compound; space group; case; functional; remark; result; experimental value
trigonal Nb₂Ir₃Ru₃; P-3m1, #164; SL with (m, n) = (2, 2); MACE-MPA-0 (machine-learned potential); -; "shear modulus (Hill average) 135.9 GPa; Young's modulus (Hill average) 356.7 GPa; Poisson's ratio (Hill average) 0.313; longitudinal speed of sound in a polycrystal 5.821 km/s; transverse speed of sound in a polycrystal 3.040 km/s; elastic Debye temperature 410.1 K"; -
monoclinic Nb₂Mo₅W₅; P2/c, #13; SL with (m, n) = (2, 2); HSE; -; formation energy -0.06 eV/atom; -
cubic perovskite SrTiO₃; -; -; HSE; -; median energy of the optical transitions 8.632 eV; -
cubic MnFe; Pm-3m, #221; -; MEAM (force field); -; volume 12.0 Å³/atom; -
monoclinic HfZrAl₃; Cc, #9; SL with (m, n) = (2, 2); BEEF-vdW; -; formation energy -0.48 eV/atom; -
tetragonal PtMn₂Ni₂; P4/m, #83; SL with (m, n) = (1, 1); GGA-PBEsol; -; net magnetic moment 1.66 μB/atom; -
trigonal BaSrAu₂As₂; P-3m1, #164; SL with (m, n) = (1, 1); GGA-PBEsol; -; elastic Debye temperature 233.9 K; -
monoclinic BaSbO₃; C2/m, #12; -; SCAN; -; calculated band gap 0.99 eV; BaSbO3 (breathing-distorted cubic perovskite, Fm-3m): smallest direct gap = 2.54 eV (powder, 300 K, diffuse reflectance spectroscopy)
MgHgCd2Se4; I-4; 1 + 1 superlattice; MGGAC; -; hole mass (harmonic mean over directions) 0.389 m_e; -
Po2Bi2S; -; sheet; r2SCAN+D4; -; electron affinity 4.21 eV; -
tetragonal WV₄; I4/m, #87; -; r²SCAN; -; density of states within about 0.4 eV of the Fermi level 1.337 states/eV per atom; -
orthorhombic ZrTiTa₂V₄Ge₄; Pmm2, #25; SL with (m, n) = (1, 1); r²SCAN; -; mean distance from Zr to its 5 nearest neighbours 2.719 Å; -
orthorhombic SnGeS₄; P222₁, #17; SL with (m, n) = (2, 2); HSE; -; hole mass (harmonic mean over directions) 0.719 m_e; -
tetragonal KNaNb₂O₆; P4mm, #99; SL with (m, n) = (1, 1); r²SCAN; -; volume 12.7 Å³/atom; -
orthorhombic SrNiPdGaSi; Pma2, #28; SL with (m, n) = (2, 2); MS-B86bl; -; calculated band gap 0.00 eV; -
Hf2I5Br; Amm2; -; LDA; doubtful: it includes the strain energy of another functional's geometry; formation energy -1.45 eV/atom; -
monoclinic HfZrTi₂Te₈; P2/m, #10; SL with (m, n) = (2, 2); r2SCAN+D3(BJ); -; "mean distance from Zr to its 6 nearest neighbours 2.876 Å; mean distance from Hf to its 6 nearest neighbours 2.854 Å"; -
B2 MoW; -; SL with (m, n) = (1, 1); OFR2; -; volume 15.6 Å³/atom; -
MnVFeSi; Pmm2; 2 + 2 superlattice; PBEsol+DMFT; -; "largest lasting moment of a d shell in the paramagnet 2.000 μB; largest instantaneous moment of a d shell 2.589 μB"; -
Mg2ZrTiO6; R3; 1 + 1 superlattice; GGA-PBEsol; -; volume 10.8 Å³/atom; -
tetragonal Ta₂Ti₂WRu₃; P4/mmm, #123; SL with (m, n) = (4, 4); HSE; -; "density of states within about 0.4 eV of the Fermi level 0.417 states/eV per atom; shear modulus (Hill average) 88.10 GPa; Young's modulus (Hill average) 236.2 GPa; elastic constant C11 384.4 GPa; elastic constant C12 191.2 GPa; elastic constant C13 157.8 GPa"; -
CoSe; -; ultrathin sheet, parallel-stacked bilayer, Se on top of Se; r2SCAN+rVV10; -; work function 4.54 eV; -
HfSiC2; Pmc21; -; PET-MAD-S 1.6 (machine-learned potential); -; formation energy -0.30 eV/atom; -
trigonal VTe₂; P-3m1, #164; -; rVV10; -; "density 6.374 g/cm³; mean distance to the nearest neighbour 2.742 Å; lattice constant a 3.752 Å; lattice constant c 6.542 Å; mean distance from V to its 6 nearest neighbours 2.742 Å"; a = 3.689, c = 6.405 Å (CdI2 type)